First-principles data

CaMgGe [Pnma], (100) surface, 11.1 Å film
functional: GW (G0W0 from r2SCAN)
calculated smallest direct gap: 0.525 eV

Pd₈SbP₂ [C2/m, #12], (100) facet, 3.5 Å film
functional: hybrid DFT (HSE06)
calculated band gap: 0.0 eV

intermetallic Pd₅Ag, (010) thin film, about 12 Å thick, with Ni for the outermost Pd
functional: DFT (PBEsol)
mean distance to the nearest neighbour: 2.610 Å
height between the outermost atoms: 9.263 Å
distance from a replaced site to the nearest atom of the rest of the film: 2.529 Å

ruthenium iodide RuI₃ [P-31m, #162], neutral I vacancy (V_I), 24-atom cell
functional: r2SCAN+rVV10
density of states within about 0.4 eV of the Fermi level: 0.820 states/eV per atom
spin polarisation near the Fermi level: -46.88 %
net spin moment of the cell: 4.968 μB
largest spin moment on one atom: 0.593 μB

brownmillerite Sr₂In₂O₅ [Ima2, #46], P-for-O substitution (P_O) (site 1 of 3), 1 in 20
functional: PBEsol+SOC
net spin moment of the cell: 0.999 μB
largest spin moment on one atom: 0.333 μB
largest orbital moment on one atom, in size: 0.000 μB

LaAg3Zn2 [P63/mmc], (10-10) surface, 7.9 Å film
functional: hybrid DFT (HSE06)
calculated band gap: 0.0 eV

CaPt2AlSi [P4/nmm], neutral Pt vacancy (4-fold site), 30-atom cell, from the pure elements
functional: DFT (r2SCAN)
formation energy: 1.9 eV

Ni3CdO7 [R-3]
functional: hybrid DFT (HSE06)
calculated band gap: 2.6 eV

intermetallic Ir₁₂Ni₃Ru [Immm, #71]
functional: N12
density of states within about 0.4 eV of the Fermi level: 1.196 states/eV per atom

vanadium molybdenum silicide VMoSi [P-62m, #189]
functional: DFT (PBEsol)
remark: without LO-TO splitting
highest zone-center phonon frequency: 498 cm⁻¹

intermetallic RuCu₄Al₅ [Cm, #8], neutral Cu-on-Al antisite defect (Cu_Al) (next to 5 Cu and 1 Ru), 30-atom cell, from the pure elements
functional: PET-MAD-S 1.6 (machine-learned potential)
remark: doubtful: a label or description may not fit the structure that was computed
formation energy: 0.9 eV

rubidium magnesium iron hydride Rb₂MgFeH₆ [P-3m1, #164]
functional: AM05
remark: doubtful
hole mass (harmonic mean over directions): 9.219 m_e

rutile MoO₂, (110) facet, 3.5 Å film
functional: DFT (r2SCAN)
density of states within about 0.2 eV of the Fermi level: 0.769 states/eV per atom

Mg₂Cd₃Se₂Te₃ [I-4m2, #119], (100) facet, 6.7 Å film
functional: hybrid DFT (HSE06)
electron affinity: 3.6 eV

tetragonal WB, (100) facet, 4.7 Å film
functional: hybrid DFT (HSE06)
work function: 4.5 eV

1T-SiTe2 [P-3m1], Br substituting for Te, 1 in 18
functional: r2SCAN+D3(BJ)
substitution energy: -1.2 eV

KCuSe [P63/mmc], (11-20) surface, 8.2 Å film
functional: TASK
calculated band gap: 2.6 eV

Ag₂SnGeTe₄ [Fmm2, #42], neutral Sn vacancy (V_Sn), 32-atom cell
functional: DFT (r2SCAN)
mean outward shift of the defect site's first shell of neighbours: -0.138 Å
largest shift of a host atom: 0.221 Å

intermetallic Ti₃Sn [Pm-3m, #221], Nb-for-Sn substitution (Nb_Sn), 1 in 8
functional: r2SCAN+rVV10
density of states within about 0.4 eV of the Fermi level: 1.234 states/eV per atom

Ti2MoGe2 [P4/mbm], (101) surface, 12.3 Å film
functional: SevenNet-0 (machine-learned potential)
surface energy: 1.8 J/m²

intermetallic YScAgCu [P4mm, #99], Cd-for-Cu substitution (Cd_Cu), 1 in 8
functional: r2SCAN+SOC
remark: doubtful: it includes the strain energy of another functional's geometry
substitution energy: 0.0 eV

copper indium telluride CuInTe₂ [Pmn2₁, #31], (100) facet, 6.6 Å film
functional: hybrid DFT (HSE06)
calculated band gap: 1.2 eV
measured: bulk CuInTe2 (I-42d): band gap = 1.06 eV

intermetallic Zr₂Fe₃Ni [P6₃/mmc, #194], neutral Ni vacancy (V_Ni), 36-atom cell
functional: PBEsol+DMFT
largest lasting moment of a d shell in the paramagnet: 0.945 μB
largest instantaneous moment of a d shell: 1.993 μB

niobium gallium antimonide Nb₄GaSb₂ [I4/mcm, #140], (101) facet, 8.9 Å film
functional: DFT (r2SCAN)
work function: 4.1 eV

Sr3Au2In7 [C2/m]
functional: PET-MAD-S 1.6 (machine-learned potential)
remark: without LO-TO splitting
highest zone-center phonon frequency: 174 cm⁻¹

ZnGeO₃ ilmenite, (10-11) facet, 12.4 Å film
functional: HSEsol
calculated band gap: 3.5 eV

calcium silver silicide Ca₂AgSi₃ [Fmmm, #69], As-for-Si substitution (As_Si) (site 2 of 2), 1 in 12
functional: hybrid DFT (HSE06)
density of states within about 0.4 eV of the Fermi level: 0.194 states/eV per atom

intermetallic RuIr₃ [P4/mmm, #123]
functional: DFT (r2SCAN)
density of states within about 0.2 eV of the Fermi level: 0.874 states/eV per atom
mean Fermi velocity: 6.635 10⁵ m/s

intermetallic La₅Ga₂Sn [I4/mcm, #140], neutral Ga-on-Sn antisite defect (Ga_Sn), 32-atom cell
functional: r2SCAN+rVV10
density of states within about 0.4 eV of the Fermi level: 0.983 states/eV per atom

chromium boride CrB₂ [P6₃/mmc, #194], neutral Cr-on-B antisite defect (Cr_B) (site 2 of 3), 48-atom cell
functional: DFT (r2SCAN)
density of states within about 0.4 eV of the Fermi level: 0.361 states/eV per atom

intermetallic BaCaSn [Pnma, #62], (010) facet, 7.9 Å film
functional: r2SCAN+SOC
ionization potential: 3.1 eV

cobalt nickel zinc germanide CoNiZnGe [F-43m, #216], (110) facet, 8.1 Å film
functional: HSE12s
calculated band gap: 0.0 eV